Computed values

| crystal | space group | case | experiment | theory | remark | result |
|---|---|---|---|---|---|---|
| Sn2MgO3 | P4/nmm | - | - | revTPSS | doubtful: it includes the strain energy of another functional's geometry | formation energy per atom -1.69 eV/atom |
| K2VBiO6 | P4/mmm | at 4 GPa | - | DFT (PBEsol) | doubtful | density of states N(E) averaged over approximately EF ± 0.2 eV 0.200 states/eV per atom |
| WRuIr2O8 | Cmmm | - | - | r2SCAN meta-GGA | - | average volume per atom 10.9 Å³ per atom |
| Hf2WTiO8 | Cmm2 | -2.4% uniaxial strain along [001] | - | DFT (PBEsol) | - | density of states N(E) averaged over approximately EF ± 0.4 eV 0.367 states/eV per atom; spin polarisation in the vicinity of the Fermi level 47.42 %; max. atomic spin moment ms 0.967 Bohr magnetons; strain energy Es 6.981 meV atom⁻¹; uniaxial stress (+ tensile, − compressive) -7.419 GPa |
| Sc2Co12P7 | P-6 | - | - | DFT (PBE) | - | average volume per atom 11.5 Å³ per atom |
| rutile vanadium dioxide | P42/mnm | +2% uniaxial strain along [001] | unstrained VO2 (P42/mnm): volume 9.77 Å³/atom (diffraction) | PET-OMat-S (machine-learned potential) | doubtful: it relaxed to a cell whose proportions differ from the given one's by over 8% | average volume per atom 10.4 Å³ per atom |
| CdZnO2 | P3m1 | +0.75% biaxial strain in the (10-10) plane | - | revPBE+D3 | - | strain energy Es 0.594 meV atom⁻¹; average in-plane stress (tensile positive) 0.997 GPa |
| otavite (CdCO3) | R-3c | - | bulk modulus 97 GPa (calcite structure, powder, 300 K, high-pressure energy-dispersive XRD) | r2SCAN meta-GGA | - | compression modulus 107 GPa |